At the PBE level, a sheet of SrHfSe6 shows a calculated energy gap of 0.00 eV. According to PBEsol, Mg2LaTe3F [P-6m2] (+1.6% biaxial strain in the (0001) plane) (remark: without LO-TO splitting) has a highest phonon wavenumber at q = 0 (without LO–TO splitting) of 276 cm⁻¹. At the PBE level, double perovskite MgLa2TiO6 (at a pressure of 6 GPa) shows a lattice parameter a of 5.532 angstrom, a b-axis length of 5.564 angstrom, a lattice constant c of 9.578 angstrom, a D_calc of 6.148 g/cm3, a mean NN distance of 2.054 angstrom and a minimum distance from O to its nearest neighbors of 1.955 angstrom. As measured, MgLa2TiO6 (P21/c) has a = 5.564 Å (powder XRD, on the paper's own axes). According to revPBE, cadmium manganite [Fddd] (remark: doubtful) has a harmonic mean of the directional hole effective masses of 1.898 m₀. According to PET-OMat-S (machine-learned potential), CuNi2AgAl4 [P4/mmm] has an E_form of -0.35 eV per atom. According to RPBE, NaCuHg [P-6m2] (remark: doubtful: it relaxed to a cell whose proportions differ from the given one's by over 8%) has a density of states N(E) averaged over approximately EF ± 0.2 eV of 0.371 states/eV per atom, a mean Fermi velocity ⟨vF⟩ of 8.890 10⁵ m/s, a G_Hill of 17.12 GPa, an E_VRH of 44.74 GPa, a c11 of 97.07 GPa and a c12 of 45.43 GPa. According to HSE03, Sn2ZrTiO6 [Pmm2] (+1% strain applied along the [001] axis) has a calculated minimum direct band gap of 2.651 eV. According to LDA, BaHgO2 [R-3m] (+1.6% strain applied along the [1-100] axis) (remark: doubtful) has a harmonic mean of the directional hole effective masses of 1.166 m₀. At the r2SCAN level, RhCuAl4 [Cmmm] (at a pressure of 10 GPa) shows a lattice parameter a of 5.374 angstrom, a b-axis length of 8.243 angstrom, a lattice constant c of 4.125 angstrom, a D_calc of 4.987 g/cm3, a mean NN distance of 2.457 angstrom and a minimum distance from Al to its nearest neighbors of 2.453 angstrom. At the HSE03 level, Zr2TiS6 [C2/m] shows a calculated minimum direct band gap of 1.074 eV. According to PBE, In2Sb2S3Te3 [Cm] (remark: doubtful: it includes the strain energy of another functional's geometry) has an E_form of -0.25 eV per atom. At the PET-OMat-S (machine-learned potential) level, Fe2Mn3 [I4/mmm] (remark: not the ground state) shows a minimum optical phonon frequency ω_min at the Γ point (imaginary modes negative) of 159.5 cm⁻¹. According to PBEsol, Li2NbBiSe6 [R-3] has a volume per atom of 22.2 Å³ per atom. According to TASK, MgCdS2 [R-3m] (+1.5% biaxial strain parallel to (0001)) has a CBM effective mass of 0.35 m₀. At the PET-MAD-S 1.6 (machine-learned potential) level, cubic perovskite LAO (+4.5% biaxial strain parallel to (111)) shows a ΔE vs. the undeformed cell of 56.08 meV/atom and a ⟨σ∥⟩ (tension positive) of 17.09 GPa. At the PBE level, FeNiSi4 [P4/mmm] shows a net magnetization of 0.00 μB/atom. According to WC, Sn2SSe3 [C2] (remark: doubtful: it includes the strain energy of another functional's geometry) has an E_form of -0.27 eV per atom. At the r2SCAN level, Pd5CaSe [P4/mmm] shows a minimum optical phonon frequency ω_min at the Γ point (imaginary modes negative) of 83.81 cm⁻¹. According to optB88-vdW, IrPtNi6Si8 [Pm] has a density of states N(E) averaged over approximately EF ± 0.4 eV of 0.276 states/eV per atom. At the SevenNet-0 (machine-learned potential) level, zirconium nitride fluoride [P-43m] shows an E_form of -2.36 eV per atom. At the revPBE level, B2 RuAl [Pm-3m] (+2% biaxial strain in the (001) plane, other dimensions held) shows a density of states N(E) averaged over approximately EF ± 0.2 eV of 0.834 states/eV per atom and a mean Fermi velocity ⟨vF⟩ of 5.312 10⁵ m/s. At the PBEsol level, HgZnTe2 [R3m] shows an E_form of -0.26 eV per atom. According to MACE-MPA-0+D3(BJ) (machine-learned potential), rutile tin dioxide (at a pressure of 8 GPa) (remark: without LO-TO splitting) has a highest phonon wavenumber at q = 0 (without LO–TO splitting) of 778 cm⁻¹. In experiments on SnO2 (rutile, P42/mnm) at ambient pressure, the highest zone-centre phonon is 782 cm⁻¹ (single crystal, B2g). At the PET-OMat-S (machine-learned potential) level, HfCoNiSi2 [I-4m2] (+1.2% biaxial strain parallel to (110)) shows a volume per atom of 13.6 Å³ per atom.